| Formula | Symmetry | Case | Theory | Remark | Result | lab value |
|---|---|---|---|---|---|---|
| SbSeI | Pnma, #62 | - | r2SCAN | - | calculated band gap 1.5 eV | band gap = 1.71 eV |
| NaNbCl6 | R3, #146 | - | r2SCAN+rVV10 | - | exfoliation energy 10.6 meV/Å² | - |
| Ti(PO4)Cl | P4/nmm | - | r2SCAN+rVV10 | - | bulk modulus 47 GPa | - |
| Hf3B4As | P-6m2, #187 | - | r2SCAN | - | formation energy -1.0 eV per atom | - |
| KB2H7 | P21212 | - | PBE | - | volume 12 Å³ per atom | - |
| Tl7O2F3 | Cm, #8 | - | r2SCAN+rVV10 | - | net magnetic moment 0.0 μB per atom | - |
| CuPO4 | C2/c, #15 | - | r2SCAN | - | density 3.53 g/cm³; energy above competing phases 73 meV/atom; cohesive energy 4.70 eV/atom | - |
| Li2Mn3CuP3 | Pmmn, #59 | - | r2SCAN | - | density 4.17 g/cm³; energy above competing phases 57 meV/atom; cohesive energy 3.57 eV/atom; states at Fermi level 0.06 per eV per atom | - |
| Sc6Be16Si7 | P-6 | - | r2SCAN | - | formation energy -0.4 eV per atom | - |
| CrF3 | R-3c, #167 | transition: Néel | r2SCAN+U fit to orders, mean field | - | mean-field Néel temperature by the fit to orders 31 K | - |
| Li2BaS2 | P-3m1, #164 | - | r2SCAN+rVV10 | - | density 3.18 g/cm³; energy above competing phases 52 meV/atom; cohesive energy 4.15 eV/atom | - |
| TmTaIr6 | P4/mmm | - | r2SCAN | 4f moments left out | net magnetic moment 0.0 μB per atom | - |
| Co2AlB2 | Cmmm, #65 | - | r2SCAN | - | density 6.26 g/cm³; energy above competing phases 69 meV/atom; cohesive energy 5.35 eV/atom; states at Fermi level 0.31 per eV per atom | - |
| S2O3F2 | P1, #1 | - | r2SCAN+D4 | - | net magnetic moment 0.0 μB per atom | - |
| CaFe2S4 | C2/c, #15 | - | r2SCAN | - | calculated least direct gap 1.12 eV | - |
| Cs2CaVF6 | Fm-3m, #225 | - | r2SCAN+U | - | shear modulus 35 GPa; Young's modulus 89 GPa | - |
| CsBePO4 | Pnma, #62 | - | r2SCAN0 | - | calculated band gap 8.3 eV | - |
| HfIr2Sn2Sb | P-4m2, #115 | - | r2SCAN | - | volume 21 Å³ per atom | - |
| K2NiBr6 | C2/m, #12 | - | HSE06 | - | calculated least direct gap 2.80 eV | - |
| LuInN2 | Pmc21, #26 | - | HSEsol | - | calculated band gap 2.2 eV | - |
| KTlI2 | Amm2, #38 | - | r2SCAN+rVV10 | - | net magnetic moment 0.0 μB per atom | - |
| U2WC3 | P63/mmc | - | r2SCAN | the magnetic order is undecided | net magnetic moment 0.0 μB per atom | - |
| ordered In0.5Al0.5As | R3m, #160 | - | r2SCAN | - | formation energy -0.5 eV per atom | - |
| K2TiN2 | Ibam, #72 | without spin polarization | r2SCAN+rVV10 | - | calculated band gap 2.0 eV | - |